Calculated properties

Co2Ge in Pnma was studied in DFT-PBE, where its lattice parameter along the a axis equals 5.038 Å, its lattice constant b equals 3.836 Å, its c equals 7.214 Å, its calculated density equals 9.078 g/cm^3 and its mean nearest-neighbor separation equals 2.374 Å. When it is measured, a = 5.02, b = 3.82, c = 7.26 Å (orthorhombic Co2Si-type, XRD, on the paper's own axes). When Co2Ge (hexagonal, P63/mmc) is measured, the density is 8.91 g/cm³.
Within DFT-PBE, CoNi3Ge4 in Pm is found to have a V/N of 13.7 Å³/atom.
NbTaCo2 in P4/mmm was studied in r2SCAN+rVV10 (remark: doubtful: it includes the strain energy of another functional's geometry), where its formation energy equals -0.18 eV atom⁻¹.
TiNbRu2 in Fm-3m was studied in DFT-PBEsol, where its V/N equals 14.8 Å³/atom.
W2Mo2Se3Te5 in Pm (-0.75% biaxial strain in the (001) plane) was studied in r2SCAN+D3(BJ), where its V/N equals 23.9 Å³/atom.
CaLa2Cu2O6 in I4/mmm was studied in DFT-PBE, where its V/N equals 13.1 Å³/atom.
Cs4InNbBr12 in R-3m (+0.8% uniaxial strain along [11-20]) was studied in DFT-PBE (remark: doubtful), where its electron effective mass equals 2.74 m0.
Within DFT-PBE, CaY in Pm-3m is found to have a calculated density of 2.995 g/cm^3, a mean nearest-neighbor separation of 3.595 Å, a lattice parameter along the a axis of 4.151 Å and a mean distance between the calcium site and the 8 closest atoms of 3.595 Å.
HfSi4C5 in R3m was studied in GFN1-xTB (tight binding), where its wavenumber of the lowest-lying optical phonon at the Brillouin zone centre (negative if imaginary) equals 53.79 cm⁻¹.
Sc3InAl2N6 in Cm (+0.75% biaxial strain in the (001) plane) was studied in HSEsol, where its calculated minimum vertical band gap equals 2.269 eV.
Within SCAN, MgCd2Te3 in Imm2 is found to have an electron effective mass of 0.12 m0.
Within DFT-HSE06, a sheet of TiO2 is found to have a calculated band gap of 4.45 eV.
ScAl3O6 in R3 was studied in SevenNet-0 (machine-learned potential), where its V/N equals 9.5 Å³/atom.
Within PET-MAD-S 1.6 (machine-learned potential), ordered SnS0.5Se0.5 in R-3m is found to have a V/N of 26.1 Å³/atom.
A sheet of In2GaAl3S9 was studied in HSEsol (remark: doubtful), where its valence band maximum below the vacuum level equals 7.85 eV.
Within DFT-PBEsol, RhCo4Ni in P3m1 (+2.25% uniaxial strain along [1-100], other dimensions held) (remark: doubtful) is found to have an elastic strain energy of 6.663 meV/atom.
Ti4C3N in Pm-3m (+3% uniaxial strain along [001]) was studied in DFT-PBE, where its average DOS within approximately ±0.2 eV of the Fermi level equals 0.223 states/eV per atom.
Within DFT-PBE, ScSi2TaO8 in I-4m2 is found to have an electron effective mass of 1.82 m0.
Within DFT-PBE, CoPd in P-3m1 is found to have a calculated density of 10.31 g/cm^3, a mean nearest-neighbor separation of 2.527 Å, a lattice parameter along the a axis of 2.686 Å, a c of 8.529 Å and a mean distance between the palladium site and the 12 closest atoms of 2.718 Å.
alpha-cristobalite-like CO2 (-3.6% biaxial strain in the (001) plane) was studied in DFT-r2SCAN, where its calculated minimum vertical band gap equals 7.582 eV.
Within DFT-PBEsol, InGaAsSb in R3m (+2% uniaxial strain along [0001]) is found to have a V/N of 28.9 Å³/atom.
HfSiC2 in P3m1 was studied in DFT-PBE (remark: doubtful), where its hole effective mass (harmonic mean over directions) equals 3.580 m0.
YAlN2 in P3m1 was studied in DFT-PBEsol, where its B0 equals 140 GPa.
ordered Mg0.75Cd0.25O in Pm-3m was studied in GW (G0W0@PBEsol), where its calculated band gap equals 2.85 eV.